{"compound": "Fe3CoNi8", "space_group": "Cmmm", "system": "(001) in-plane biaxial strain of +1.5%, no out-of-plane cell relaxation", "method": "mBEEF", "net spin moment [μB per atom]": 1.4}
{"compound": "Fe2PdAlC", "space_group": "P4/mmm", "method": "LDA", "net spin moment [μB per atom]": 0.4}
{"compound": "NiTiO3", "space_group": "R32", "system": "R32 order with 88% unlike pairs", "measured": "NiTiO3 (R-3): saturation moment per atom = 0.446 μB (in a saturating field, 1.5 K, pulsed-field magnetisation)", "method": "HSE06", "remark": "not the ground state", "net spin moment [μB per atom]": 0.4}
{"compound": "CuSnO2", "space_group": "C2/m", "system": "biaxially strained by -3% in the (010) plane", "method": "rVV10", "net spin moment [μB per atom]": 0.0}